How well do first-principles methods describe Rb2PdI2Br4 (I4/mmm)?

Lattice constant a. Calculations give 8.403 Å with r2SCAN. Measurements give 8.409 Å and 8.41 Å (diffraction).

Volume. Calculations give 33.55 Å³/atom with HSEsol, 33.4 Å³/atom with r2SCAN+rVV10 and 36.37 Å³/atom with PBE. In the lab it is 35.45 Å³/atom (diffraction).

Lattice constant c. Calculations give 8.909 Å with r2SCAN. Measurements give 9.023 Å (diffraction) and 9.023 Å.